Simulation summary

crystal, space group, system, theory, remark, result, experiment
AsS₂, P2₁, "substitutional Co impurity at the S site (site 3 of 8), 1 in every 16 substituted", HSE06, -, computed widest DOS gap near the Fermi level EF 1.447 eV; computed HOMO-LUMO gap 1.447 eV; cell spin magnetic moment 1 μ_B; largest atomic spin magnetic moment 1.550 μ_B, -
AlO₂Rb(110) surface, I-42d, film thickness 11.9 Å, r²SCAN, -, electron affinity χ 1.31 eV, -
In₄MgSe₈Sn, R3m, -, r²SCAN+SOC, -, "near-Fermi-level density of states (DOS, window half-width ≈ 0.4 eV) 0.192 states/eV per atom", -
FeIn₂Se₄, I-42m, -, PET-OMat-S (machine-learned potential), -, lowest q = 0 optical phonon frequency ν_opt (minus sign if imaginary) 60.25 cm^-1, -
Al₈Co₅CuNi₂, Amm2, -, BEEF-vdW, -, total magnetic moment per atom 0.14 μB per atom, -
Ir2CoGa4, R-3m, "neutral Ir-on-Co antisite, 28-atom cell, from the pure elements", PET-OMat-S (machine-learned potential), -, defect formation enthalpy ΔHf -0.12 eV, -
CrIr(110) surface, P4/mmm, film thickness 9.3 Å, r²SCAN, doubtful: it includes the strain energy of another functional's geometry, specific surface energy 2.70 J/m2, -
chalcopyrite As₂MgSi, -, -, LDA, -, computed bandgap 1.05 eV, band gap 1.83 eV